Simulation summary

Calculations on magnesium cadmium zinc oxide (Mg₂CdZn₅O₈) in R3m with SCAN (remark: doubtful: it includes the strain energy of another functional's geometry) yield a formation enthalpy of -1.9 eV per atom.
Calculations on CuGaW2O8 in P2 (-3% uniaxial strain along [100], other dimensions held) with PBE (remark: doubtful: the differences between the cells may be largely numerical noise or rounding) yield an electron band mass of 1.60 m_e.
Calculations on rutile NiF₂ in P4₂/mnm (under biaxial strain of +1.6% in the (001) plane, other dimensions fixed) with PBE+U yield a net magnetic moment μ of 0.0 μB/atom.
Calculations on MgGeN₂ in R3̄m (fixed MgSnN₂ cell) with PBEsol yield a lowest optical phonon frequency at Γ (imaginary shown as negative) of 138.9 cm⁻¹.
In experiments on ZnF2 (P42/mnm), the band gap is 7.0 eV. Calculations on rutile ZnF₂ in P4₂/mnm with GW (G₀W₀@PBE) yield a calculated band-gap energy of 6.9 eV.
With PBE, we obtain for Be₁₅Nb₆Ni₈ intermetallic in Fm3̄m a max. atomic spin moment ms of 0.000 Bohr magnetons.
With PBE+D3(BJ), we obtain for 1T-HfSe₂ (uniaxial strain ∥ [112̄0]: -1%) a ⟨ε⊥⟩ of 0.172 %.
Calculations on lead cadmium telluride (PbCdTe₂) in R3̄m (under biaxial strain of +1% in the (112̄0) plane) with PBEsol yield a mean density of states in a window of roughly ±0.2 eV centred on EF of 0.136 states/eV per atom, a strain energy per atom of 1.290 meV/atom and a ⟨σ∥⟩ (tension positive) of 0.742 GPa.
With LDA, we obtain for copper indium gallium oxide (Cu₂InGaO₄) in P3̄m1 (remark: doubtful) a hole eff. mass (directional harmonic avg.) of 2.343 m_e.
Calculations on MgZn3O4 in Cc with PET-OMat-S (machine-learned potential) yield an energy relative to the Pc ordering of 0.036 meV/atom.
When AlSb (F-43m) is measured, the volume is 28.86 Å³/atom (diffraction). With PBE, we obtain for aluminum antimonide (AlSb) in F4̄3m an average volume per atom of 30 Å3/atom.
Calculations on magnesium zinc oxide (MgZn₅O₆) in P3m1 (under biaxial strain of +3% in the (101̄0) plane) with PET-OMAD-S (machine-learned potential) yield an average volume per atom of 12 Å3/atom.
With LDA, we obtain for nickel zinc silicide (Ni₁₀Zn₃Si₃) in Amm2 (remark: doubtful: it includes the strain energy of another functional's geometry) a formation enthalpy of -0.4 eV per atom.
With PBEsol, we obtain for KPtS₆I in P312 (under biaxial strain of -0.75% in the (101̄0) plane) (remark: doubtful: the gap is so narrow that the bands may be crossed or inverted) a calculated smallest valence-to-conduction band gap at the same k-point of 0.184 eV.
With rSCAN, we obtain for lithium arsenide (Li₃As) in P6₃/mmc a calculated band-gap energy of 1.0 eV.
Calculations on ordered Hf₀.₅Zr₀.₅N in P6̄m2 (uniaxial strain ∥ [0001]: +1.2%) with PET-MAD-S 1.6 (machine-learned potential) (remark: without LO-TO splitting) yield a highest phonon wavenumber at q = 0 (without LO–TO splitting) of 631 cm⁻¹.
Calculations on In3GaSe4 in P3m1 with PBE+D3(BJ) yield a hole eff. mass (directional harmonic avg.) of 0.119 m_e.
Calculations on GaAl3O6 in R-3 (-2% biaxial strain in the (0001) plane) with MACE-MPA-0+D3(BJ) (machine-learned potential) yield a strain energy per atom of 13.36 meV/atom and a ⟨σ∥⟩ (tension positive) of -11.72 GPa.
Calculations on Na₄Au₂SbAs in Amm2 (under biaxial strain of +1.5% in the (100) plane, other dimensions fixed) with PBE yield a hole eff. mass (directional harmonic avg.) of 0.315 m_e, a strain energy per atom of 1.920 meV/atom and a ⟨σ∥⟩ (tension positive) of 0.930 GPa.
With WC, we obtain for titanium niobium oxide (TiNbO₄) in Cmmm a mean density of states in a window of roughly ±0.2 eV centred on EF of 0.553 states/eV per atom.
With PBEsol, we obtain for Ti₃Hg intermetallic in Pm3̄m a single-crystal elastic constant C44 of 68.03 GPa, a Hill-averaged Poisson ratio of 0.315, a polycrystalline longitudinal elastic wave velocity vl of 4.886 km/s, a polycrystalline shear wave velocity of 2.539 km/s and a Debye temperature from elastic constants of 329.4 K.
With PET-OMat-S+D3(BJ) (machine-learned potential), we obtain for Rb₂O₆IBr in R3m (under biaxial strain of +0.5% in the (101̄0) plane) an average volume per atom of 19 Å3/atom.
Experimentally, In2O3 (R-3c) has an optical gap of 3.7 eV (corundum (α)). With PBE, we obtain for corundum-type In₂O₃ a calculated band-gap energy of 1.3 eV.
Calculations on TaPt3Se8 in P2/m (+2.4% biaxial strain in the (100) plane) with PBE+D3(BJ) yield a lattice parameter a of 5.217 Å, a b lattice parameter of 3.780 Å, a lattice parameter c of 12.97 Å, a crystallographic density Dx of 9.077 g/cm3, a mean nearest-neighbor separation of 2.547 Å and a minimum first-shell coordination distance d_min of Se of 2.525 Å.
Calculations on scandium silver copper chloride (Sc₂AgCuCl₈) in P4̄ with PBEsol yield a lattice parameter a of 5.587 Å, a lattice parameter c of 10.60 Å, a crystallographic density Dx of 2.736 g/cm3, a mean nearest-neighbor separation of 2.330 Å, a minimum first-shell coordination distance d_min of Sc of 2.339 Å and a first-shell Sc bond distance (max.) of 2.350 Å.
Calculations on barium lead zirconium oxide (BaPbZr₂O₆) in P4/mmm with PBE (remark: doubtful: it includes the strain energy of another functional's geometry) yield a formation enthalpy of -2.8 eV per atom.
With PBEsol, we obtain for Ba₂Sc₄ZrTiO₁₂ in Pm a crystallographic density Dx of 5.236 g/cm3, a mean nearest-neighbor separation of 2.097 Å, a lattice parameter a of 5.417 Å, a b lattice parameter of 8.095 Å, a lattice parameter c of 5.689 Å and a β (conventional cell) of 92.91 °.
Calculations on MgZn₇S₆Se₂ in P3m1 (under biaxial strain of +1.5% in the (0001) plane) with r²SCAN+rVV10 yield an electron band mass of 0.18 m_e.
With PET-OMat-S (machine-learned potential), we obtain for Sr2TiSnO6 in P4/mmm an average volume per atom of 13 Å3/atom.
With PBE, we obtain for C11b NbSi₂ a mean density of states in a window of roughly ±0.2 eV centred on EF of 0.315 states/eV per atom.
With HSE06@PBE, we obtain for indium gallium aluminum arsenide (InGa₂Al₂As₅) in Cm (uniaxial strain ∥ [010]: +2%) a calculated band-gap energy of 1.1 eV.
Calculations on lithium palladium hydride (Li₂PdH₄) in I4/mmm with LDA yield a lowest optical phonon frequency at Γ (imaginary shown as negative) of 246.7 cm⁻¹.